Calculated properties

| compound | space group | system | method | remark | result | experimental value |
|---|---|---|---|---|---|---|
| Al2Si2O7 | C2/c | (001) surface, 4.4 Å film | PBE0@PBE | - | calculated direct gap E_g,dir 6.274 eV | - |
| FeSi-type ruthenium monosilicide (001) | - | thickness t = 9.4 Å | GGA-PBEsol | - | mean distance to the closest neighbouring atom 2.401 Å; geometric slab thickness excluding atomic radii 7.752 Å; shortest nearest-neighbor distance 2.379 Å | - |
| orthorhombic YIn2N3 (010) | Immm | thickness t = 7.2 Å | PBE+rVV10L | - | ionization potential 4.11 eV | - |
| β-FeB | Pnma | (001) surface, 5.9 Å film | GGA-PBEsol | - | magnetic moment per atom 0.87 μB per atom | - |
| TiAl2 | Cmmm | - | GGA-PBEsol | - | lattice parameter a 3.900 Å; cell length b 12.05 Å; unit cell dimension c 3.972 Å | a = 3.959, b = 12.094 Å (diffraction, on the paper's own axes) |
| tetragonal NiCuAl2 (110) | P4/mmm | thickness t = 6.2 Å | MACE-MPA-0 (machine-learned potential) | - | surface energy γ 1.23 J m-2 | - |
| monoclinic Co2GeS2Se (001) | P2_1 | thickness t = 11.1 Å | GGA-PBEsol | - | calculated direct gap E_g,dir 0.261 eV | - |
| PtNiGeSi | P4mm | (110) surface, 9.4 Å film | optB88-vdW | - | E_vac − E_F 4.94 eV | - |
| alpha-germanium(II) sulfide | - | freestanding sheet, 2-layer slab | HSE06@PBE | - | ionization potential 5.22 eV | GeS (orthorhombic layered, Pnma): ionisation energy 5.74 eV (XPS) |
| monoclinic hafnium(IV) oxide (010) | P2_1/c | thickness t = 10.3 Å | GGA-PBEsol | - | calculated direct gap E_g,dir 1.878 eV | bulk HfO2 (monoclinic, P21/c): smallest direct gap 5.61 eV (powder, 300 K, diffuse reflectance) |
| CdAs2O6 | P-31m | (11-20) surface, 7.3 Å film | GGA-PBE | - | calculated direct gap E_g,dir 1.609 eV | - |
| PtZnO2 | P4/nmm | sheet, 3 layers | HSE06@PBE | - | ionization potential 6.76 eV | - |
| hexagonal TaMoS4 | P-6m2 | substitutional vanadium impurity at the tantalum site, 1 in every 4 substituted | DFT-LDA | - | density of states within about 0.4 eV of the Fermi energy 0.353 states/eV per atom; net magnetic moment of the simulation cell (spin only) 0.004 μB; largest local magnetic moment (spin contribution) 0.001 μB | - |
| wurtzite ZnSe | P63mc | (10-10) surface, 10.3 Å film | GGA-PBEsol | - | CBM depth below vacuum 3.95 eV | ZnSe (cubic, F-43m): electron affinity 4.09 eV |
| Ga2AlP3 | Imm2 | (010) surface, 11.7 Å film | PBE+D3(BJ) | - | ionization potential 5.50 eV | - |
| trigonal CaH2O2 | P-3m1 | freestanding sheet, 3-layer slab | r²SCAN+D3(BJ) | - | CBM effective mass 0.79 mₑ | - |
| cotunnite-type CaH2 | Pnma | (100) surface, 11.8 Å film | r²SCAN+D4 | - | calculated E_g 3.64 eV | - |
| trigonal RuCo3Ni2 (11-20) | P3m1 | thickness t = 5.1 Å | GGA-PBEsol | - | mean distance to the closest neighbouring atom 2.376 Å; geometric slab thickness excluding atomic radii 3.768 Å; shortest nearest-neighbor distance 2.328 Å | - |
| orthorhombic Na3CuO2 | Ibam | neutral sodium vacancy (4-fold site), calculated in a cell of 24 atoms | GGA-PBEsol | - | net magnetic moment of the simulation cell (spin only) 1 μB; largest local magnetic moment (spin contribution) 0.265 μB | - |
| Zr2AlN MAX phase (10-10) | - | thickness t = 11.2 Å | GGA-PBEsol | - | mean distance to the closest neighbouring atom 2.377 Å; geometric slab thickness excluding atomic radii 9.715 Å; shortest nearest-neighbor distance 2.179 Å | - |
| TiTaRu2 | Fm-3m | (110) surface, 4.4 Å film | GGA-PBEsol | doubtful | density of states within about 0.2 eV of the Fermi energy 0.808 states/eV per atom | - |
| c-boron nitride (110) | - | thickness t = 6.4 Å | MS2 | - | ionization potential 6.67 eV | - |
| TaNbAs2Sb2 | Cm | - | PET-OMat-S (machine-learned potential) | - | B_0 105 GPa | - |
| fcc platinum | - | - | DFT-LDA | - | density of states within about 0.2 eV of the Fermi energy 1.716 states/eV per atom; mean carrier speed at the Fermi energy 4.485 10⁵ m/s | - |